{"formula": "trigonal BeCd4Te5", "sg": "P3m1", "xc": "r2SCAN+rVV10", "average volume per atom [Å³/atom]": 32.2}
{"formula": "tetragonal La6Ge3N2", "sg": "I4/mmm", "xc": "r2SCAN", "average volume per atom [Å³/atom]": 27.3}
{"formula": "tetragonal ordered Mg0.2Zn0.8Se", "sg": "I-4", "xc": "r2SCAN+rVV10", "average volume per atom [Å³/atom]": 23.1}
{"formula": "tetragonal Ti2Ba3O6", "sg": "I4/mmm", "xc": "r2SCAN", "average volume per atom [Å³/atom]": 15.7}
{"formula": "tetragonal CuGeAs2", "sg": "I-42d", "xc": "r2SCAN+rVV10", "average volume per atom [Å³/atom]": 21.0}
{"formula": "cubic Cr3Si", "sg": "Pm-3n", "xc": "r2SCAN", "average volume per atom [Å³/atom]": 11.5, "measured": "volume = 11.81 Å³/atom (diffraction)"}
{"formula": "tetragonal Pt8Tm", "sg": "I4/mmm", "xc": "r2SCAN", "average volume per atom [Å³/atom]": 15.9}
{"formula": "ReO3-type AlF3", "xc": "r2SCAN", "average volume per atom [Å³/atom]": 11.6, "measured": "AlF3 (R-3c): volume = 10.90 Å³/atom (diffraction)"}
{"formula": "orthorhombic V2Te2O9", "sg": "Fdd2", "xc": "r2SCAN+rVV10", "average volume per atom [Å³/atom]": 12.9, "measured": "volume = 13.21 Å³/atom (diffraction)"}
{"formula": "Sb4As3Te", "sg": "Pm", "xc": "r2SCAN+rVV10", "average volume per atom [Å³/atom]": 27.2}
{"formula": "tetragonal In4As3S", "sg": "I-42m", "xc": "r2SCAN+rVV10", "average volume per atom [Å³/atom]": 28.6}
{"formula": "monoclinic Zn16Hg8Mg8OS31", "sg": "Cm", "xc": "r2SCANh", "average volume per atom [Å³/atom]": 21.4}
{"formula": "tetragonal ThPrN2", "sg": "P4/mmm", "xc": "r2SCAN", "average volume per atom [Å³/atom]": 17.4}
{"formula": "triclinic Ti7ZrPb24O40", "sg": "P1", "xc": "r2SCANh", "average volume per atom [Å³/atom]": 18.2}
{"formula": "orthorhombic ordered Ba0.5Sr0.5I2", "sg": "Imma", "xc": "r2SCAN+rVV10", "average volume per atom [Å³/atom]": 48.1}
{"formula": "rhombohedral Ga2MgSe4", "sg": "R-3m", "xc": "rev-vdW-DF2", "average volume per atom [Å³/atom]": 24.6}
{"formula": "tetragonal PdZr2Sb3", "sg": "P-4m2", "xc": "r2SCAN", "average volume per atom [Å³/atom]": 22.6}
{"formula": "Ba4Bi2O", "sg": "I4mm", "xc": "HSE06", "average volume per atom [Å³/atom]": 37.7}
{"formula": "rhombohedral Sb2SiTe4", "sg": "R-3m", "xc": "r2SCAN+rVV10", "average volume per atom [Å³/atom]": 30.4}
{"formula": "cubic ZrP", "case": "spin polarisation off", "xc": "r2SCAN", "average volume per atom [Å³/atom]": 18.5, "measured": "ZrP (Fm-3m): volume = 18.30 Å³/atom (diffraction)"}
{"formula": "trigonal Sc3Sb2Se", "sg": "P-3m1", "xc": "r2SCAN", "average volume per atom [Å³/atom]": 23.7}
{"formula": "monoclinic Pb2K2Te3", "sg": "C2/c", "xc": "r2SCAN+rVV10", "average volume per atom [Å³/atom]": 38.7}
{"formula": "cubic In12AgCa4", "sg": "Im-3m", "xc": "r2SCAN", "average volume per atom [Å³/atom]": 25.7}
{"formula": "orthorhombic GaIr2Sm2", "sg": "Immm", "xc": "r2SCAN", "average volume per atom [Å³/atom]": 20.9}